Simulation summary

1. HgTeO3 in Aem2: r2SCAN+rVV10 static ε_r 47.3
2. K2S2O8 in P-1: HSE06 static ε_r 5.0
3. scheelite-type NaBiW2O8 in I-4: r²SCAN static ε_r 31.4 [expt.: Na0.5Bi0.5WO4 (tetragonal scheelite, I41/a): static permittivity 25.7 (ceramic, TE01delta dielectric resonator)]
4. Sr(SCN)2 in C2/m: r²SCAN static ε_r 7.3
5. Zr11TiO24 in P1: r²SCAN static ε_r 27.2
6. Na2CuSbBr6 in R3: r2SCAN+rVV10 static ε_r 8.7
7. KNaAl2Se4 in C2: r2SCAN+rVV10 static ε_r 8.0
8. Sr2HfTiO6 in P21/c: r²SCAN static ε_r 60.1 [expt.: SrHf0.5Ti0.5O3 (alloy): static permittivity 62.8 (epitaxial film, grown at 750 °C)]